First-principles data

Ce3Pd3Bi4 (No. 220) by MS2 → lattice constant a 9.895 Å; vs experiment: a = 10.058 Å (cubic Y3Sb4Au3 type, XRD)
2H-MoSe2 (No. 194) by PBE+D3 → lattice constant a 3.277 Å, lattice constant c 12.730 Å; vs experiment: a = 3.289, c = 12.96 Å (2H hexagonal, single crystal, single-crystal XRD)
ZnS2 (No. 205), on the r2SCAN structure by G₀W₀@HSE06 → computed least direct gap 3.38 eV
β-NaFeO2 by PBEsol → volume 13.3 Å³ per atom; vs experiment: volume = 13.60 Å³/atom (diffraction)
CoTa2O6 (No. 136) by r2SCAN (remark: in its own antiferromagnetic order) → magnetic moment 0.00 μB per atom
CaAlSiN3 (No. 9) by r2SCAN+rVV10 → cohesive energy 5.78 eV per atom
LaAuSb2 (P4/nmm) by PBEsol → volume 25.3 Å³ per atom; vs experiment: volume = 25.66 Å³/atom (diffraction)
α-SnSe by B3LYP → computed least direct gap 2.40 eV; vs experiment: smallest direct gap = 1.2 eV (orthorhombic, 300 K)
Cs2AgInCl6 double perovskite (Fm-3m), on the r2SCAN+rVV10 structure by r2SCAN+rVV10 with independent particles and HSE06's gap, where absorption reaches 1 per μm → computed optical gap 3.12 eV
EuBiW2O9 (No. 62) by LDA → magnetic moment 0.46 μB per atom
CuNb3O8 (No. 14), on the r2SCAN structure by DD-r2SCANH with spin-orbit coupling → computed least direct gap 1.64 eV; vs experiment: smallest direct gap = 1.45 eV (powder, optical absorption edge)
Rb3Nb2AsSe11 (No. 9) by rev-vdW-DF2 → lattice constant a 15.054 Å, lattice constant b 13.266 Å, lattice constant c 10.003 Å, cell angle β 99.33 degrees
rock salt SnTe (No. 225) by HSE06 (remark: negative for an imaginary frequency, so the structure is unstable in this method; without LO-TO splitting) → highest zone-center phonon -49 cm⁻¹; vs experiment: zone-centre TO phonon = 3.2 meV (rock salt, 4 K)
YIG (Y3Fe5O12) by r2SCAN → spin moment of Fe 3.86 μB; vs experiment: ordered moment = 3.75 μB (garnet, for Fe, octahedral (a) site, polarized neutron diffraction)
cubic Laves phase SmRh2 by RPBE → lattice constant a 7.670 Å; vs experiment: a = 7.492 Å (MgCu2 type, Rh-rich)
skutterudite CoAs3 (No. 204) by r2SCAN0 → volume 16.9 Å³ per atom; vs experiment: volume = 17.20 Å³/atom (diffraction)